compound & space group & system & theory & remark & result & experiment \\
\hline
hexagonal Li2Co3NbO8 & #186 & +2.4% uniaxial strain along [11-20], other dimensions held & PET-OMat-S (machine-learned potential) & - & energy relative to the unstrained cell 4.550 meV/atom; uniaxial stress, positive in tension 6.115 GPa & - \\
monoclinic Ga3AlAs3Sb & #8 & +1.6% uniaxial strain along [001] & r2SCAN & - & calculated band gap 0.68 eV & - \\
orthorhombic Ag2NiSn & #31 & -0.8% biaxial strain in the (010) plane & PBE & - & density of states within about 0.2 eV of the Fermi level 0.472 states/eV per atom & - \\
NaCrP2S7 & C2 & -1.2% biaxial strain in the (001) plane & PBE & - & volume 24.5 Å³/atom & - \\
HfTa2VSi4 & Pmm2 & - & PBE & - & formation energy -0.30 eV/atom & - \\
hexagonal InPbAsI2 & #187 & - & rVV10 & - & volume 42.3 Å³/atom & - \\
rhombohedral PbSn3S4 & #166 & - & PBE & - & lattice constant a 4.162 Å; lattice constant c 40.79 Å; density 5.630 g/cm³; mean distance to the nearest neighbour 2.934 Å; shortest distance from Pb to its first shell of neighbours 2.990 Å; longest distance from Pb to its first shell of neighbours 2.990 Å & - \\
tetragonal WSi2 & - & - & PET-OMat-S (machine-learned potential) & without LO-TO splitting & highest zone-center phonon frequency 433 cm-1 & WSi2 (I4/mmm): highest zone-centre phonon = 450 cm⁻¹ (film, Raman scattering) \\
orthorhombic MnRu2NiAl4 & #65 & - & PBE & - & net magnetic moment 0.26 μB/atom & - \\
monoclinic SnGe2Si3N8 & #6 & +2.4% biaxial strain in the (010) plane & r2SCAN & without LO-TO splitting & highest zone-center phonon frequency 1016 cm-1 & - \\
tetragonal LaCoPdSi2 & #119 & - & PET-OMat-S (machine-learned potential) & - & formation energy -0.78 eV/atom & - \\
orthorhombic TaWC2 & #25 & +1% biaxial strain in the (001) plane & r2SCAN & - & volume 11.1 Å³/atom & - \\